Calculated properties

| Formula | Symmetry | System | Method | Remark | Result | measured |
|---|---|---|---|---|---|---|
| C2H7ClN4O4Se | P-1 | - | HSE06+D3 | - | mass density 2.108 g/cm³; average distance from each atom to its closest neighbor 1.197 Å; a-axis length 5.753 Å; b 8.454 Å; lattice constant c 9.441 Å; mean first-shell distance at the Se site 1.834 Å | - |
| MnGaNO | Pca2_1 | - | AK13 | not the ground state | strong optical absorption onset E_onset at 10 μm⁻¹ 4.513 eV; reflectance (589 nm) 13.31 %; Im(ñ) at 589 nm 0.131; 193 nm refractive index 2.226; Im(ñ) at 193 nm 0.919 | - |
| CePdSi | P63/mmc | - | DFT-r2SCAN | - | enthalpy of formation -0.92 eV/atom | - |
| CrFe3Te4 | P-43m | -2% biaxial strain in the (001) plane | PBEsol+DMFT | - | largest paramagnetic-state d-shell local moment at long times 2.033 μ_B; highest instantaneous on-site magnetic moment of the d electrons 2.590 μ_B | - |
| Mn4VFeTi2N2 | I4/mmm | - | DFT-r2SCAN | doubtful | net magnetic moment μ 1.21 μ_B/atom | - |
| CdSnCl6 | R-3 | - | DFT-PBEsol | without LO-TO splitting | ω_max(Γ) 304 1/cm | - |
| Ti4Ag3Au5 | Imm2 | - | DFT-r2SCAN | - | electronic DOS in a window of about ±0.4 eV centered on the Fermi energy 0.409 states/eV per atom | - |
| FeMnSe3 | Cmc2_1 | - | SevenNet-l3i5 (machine-learned potential) | - | shear modulus (VRH average) 46.94 GPa; modulus of elasticity (Hill average) 120.0 GPa; isotropic Poisson ratio (VRH) 0.279; speed of sound (longitudinal, polycrystalline) 4.692 km/s; shear sound speed (polycrystalline) 2.599 km/s; θD^el 337.8 K | - |
| FePt6Pd | P4/mmm | - | DFT-PBEsol | - | net magnetic moment μ 0.57 μ_B/atom | - |
| K4Cd4As2BiSb | I4mm | -3.6% biaxial strain in the (110) plane | PET-OMat-S (machine-learned potential) | - | energy difference ΔE with respect to the unstrained lattice 12.76 meV per atom; avg. in-plane stress (+ = tension) -1.972 GPa | - |
| corundum-type V2O3 | R-3c | - | TM | - | net magnetic moment μ 0.80 μ_B/atom | - |
| MnNiS2O8 | P-3m1 | - | rev-vdW-DF2+U+SOC | - | net magnetic moment μ 0.58 μ_B/atom | - |
| PdAuAg2 | P-3m1 | - | HSE12s | - | electronic DOS in a window of about ±0.2 eV centered on the Fermi energy 0.209 states/eV per atom; mean Fermi velocity ⟨vF⟩ 11.36 10⁵ m/s | - |
| COSe | R3m | at 2 GPa | rSCAN | - | theoretical smallest valence-to-conduction band gap at the same k-point 4.265 eV | - |
| CdMn3Se2Te2 | R3m | - | DFT-HSE06 | not the ground state | theoretical band-gap energy 0.92 eV | - |
| Mo2IrCo5 | Amm2 | - | PBEsol+DMFT | - | theoretical band-gap energy 0.00 eV | - |
| Mg4ZnSe5 | R-3m | - | DFT-PBEsol | - | effective mass of electrons 0.28 m₀ | - |
| CdTiGa2 | P4/mmm | - | DFT-PBEsol | - | bulk modulus B 105 GPa | - |
| Sr3WS6 | C2/m | - | DFT-HSE06 | - | theoretical smallest valence-to-conduction band gap at the same k-point 1.109 eV; median photon energy of the optical transitions 2.493 eV | - |
| LaNi2O4 | I4_1/a | - | DFT-HSE06 | - | theoretical band-gap energy 0.00 eV | - |
| Pt5TiGe3 | Amm2 | - | PET-OMat-S (machine-learned potential) | - | shear modulus (VRH average) 23.56 GPa; modulus of elasticity (Hill average) 67.19 GPa; isotropic Poisson ratio (VRH) 0.426; speed of sound (longitudinal, polycrystalline) 3.596 km/s; shear sound speed (polycrystalline) 1.293 km/s; θD^el 172.7 K | - |
| Cu3Se2 | R32 | - | DFT-r2SCAN | - | a-axis length 6.264 Å; lattice constant c 7.421 Å; mass density 6.887 g/cm³; average distance from each atom to its closest neighbor 2.458 Å; d_min(Cu–first shell) 2.458 Å; maximum first-shell Cu–neighbour separation r_max 2.672 Å | Cu3Se2 (umangite, tetragonal, P-421m): density 6.604 g/cm³ (298 K, natural mineral) |
| Ti2W5 | C2/m | - | EAM (force field) | - | shear modulus (VRH average) 117.9 GPa; modulus of elasticity (Hill average) 301.4 GPa; isotropic Poisson ratio (VRH) 0.278; speed of sound (longitudinal, polycrystalline) 5.099 km/s; shear sound speed (polycrystalline) 2.827 km/s; θD^el 369.6 K | - |
| HfO2 | P42/nmc | - | DFT-PBEsol | - | shear modulus (VRH average) 69.64 GPa; modulus of elasticity (Hill average) 187.3 GPa; C11 387.9 GPa; C12 239.6 GPa; C13 73.08 GPa | HfO2 (P21/c): shear modulus 109.2 GPa (powder, sonic resonance at room temperature); HfO2 (monoclinic, P21/c): Young's modulus 240 GPa (298 K) |
| alpha-WB | I41/amd | +0.5% biaxial strain in the (110) plane | DFT-PBEsol | - | electronic DOS in a window of about ±0.2 eV centered on the Fermi energy 0.301 states/eV per atom; energy difference ΔE with respect to the unstrained lattice 1.167 meV per atom; avg. in-plane stress (+ = tension) 3.745 GPa | - |
| Nb2SSeTe2 | P3m1 | P3m1 order with 31% unlike pairs | rev-vdW-DF2 | - | electronic DOS in a window of about ±0.4 eV centered on the Fermi energy 0.790 states/eV per atom; E − E(P3m1 order, 8% unlike pairs) 0.372 meV per atom | - |
| Cd5S4Se | I4/m | -2% uniaxial strain along [001] | TM | - | cell volume per atom 20.3 Å³/atom | - |
| wurtzite zinc sulfide | - | - | DFT-r2SCAN | - | cell volume per atom 19.4 Å³/atom | volume 19.81 Å³/atom (diffraction) |
| In2AlTe4 | I-4 | - | PET-MAD-S 1.6 (machine-learned potential) | doubtful: it relaxed to a cell whose proportions differ from the given one's by over 8% | enthalpy of formation -0.44 eV/atom | - |
| Na4NiO4 | C2/m | - | DFT-HSE06 | - | maximum site-projected spin moment 1.015 μ_B | - |
| Cu7Ag | Fm-3m | - | DFT-PBEsol | - | cell volume per atom 12.1 Å³/atom | - |
| beta′-CuZn | - | +1.5% biaxial strain in the (111) plane, other dimensions held | DFT (LDA) | without LO-TO splitting | ω_max(Γ) 231 1/cm | - |